Computed values

Within DFT (PBEsol), cubic ZrO2 [Fm-3m] is found to have a theoretical smallest direct gap of 3.763 eV. When ZrO2 (monoclinic, P21/c) is measured, the smallest direct gap is 5.3 eV (electron energy loss spectroscopy).